formula, space group, measured, functional, remark, highest zone-center phonon [cm-1]
trigonal Te, "P3_221, no. 154", "highest zone-centre phonon = 142 cm⁻¹ (crystalline tellurium, Raman scattering)", PET-MAD-S 1.6 (machine-learned potential), without LO-TO splitting, 137